Computed values

DFT (r2SCAN) predicts that monoclinic Ba2BiSbO6 has a heat of formation of -2.24 eV atom⁻¹.
the study of a defect (r2SCAN, against HSE06's band edges) predicts that the H interstitial (H_i) in Tl2Re3Se6 in C2/c has a ΔEf of the defect at midgap under optimal growth conditions for its formation of 1.32 eV.
DFT (r2SCAN) gives Mg3Pd in P63cm a cell volume per atom of 19.2 A^3/atom. When Mg3Pd (P63cm) is measured, the volume is 19.39 Å³/atom (293 K, diffraction).
DFT (r2SCAN) predicts that Sc2In4N in Amm2 has a computed band-gap energy of 0.00 eV.
DFT (r2SCAN) predicts that LiY2CCl2 in P-3m1 has a heat of formation of -1.57 eV atom⁻¹.
DFT (r2SCAN) predicts that Al3BAs4O16 in I-4 has a cell volume per atom of 14.7 A^3/atom.
r2SCAN+rVV10 predicts that the (0 0 1) face of Ca3OsC in Pmmm (another cut) (remark: perhaps lowered by a distortion) has a surface energy σ of 0.70 J/m².
r2SCAN+rVV10 predicts that the (0001) face of Ir4Cd2B3 in P-3m1 has a surface energy σ of 1.05 J/m².